In2AlAs3 (P3m1), on the lattice of In2AlP3; DFT (r2SCAN); calculated energy band gap 1.3 eV
Ni3Sn3Sb (#8), +1% (100) biaxial strain; DFT-PBE; calculated energy band gap 0.0 eV
CsRbSn2I6 (#123); DFT-PBE; calculated energy band gap 0.5 eV [measured: Cs0.5Rb0.5SnI3 (alloy, Pnma): band gap = 1.5 eV (film, photoluminescence peak)]
Ta2ZrCN2 (Cm); SCAN; calculated energy band gap 0.0 eV
PbGeMoO6 (#149); HSE03; calculated energy band gap 1.5 eV
PbSe, sheet, -0.5% uniaxial strain in its plane, at right angles to a shortest lattice vector; hybrid DFT (HSE06); calculated energy band gap 1.6 eV
Mg4HfZrO8 (C2/m), on the lattice of Mg4HfTiO8; DFT-PBEsol; calculated energy band gap 3.9 eV
K3NaTe2O6 (#147); MS2; calculated energy band gap 3.7 eV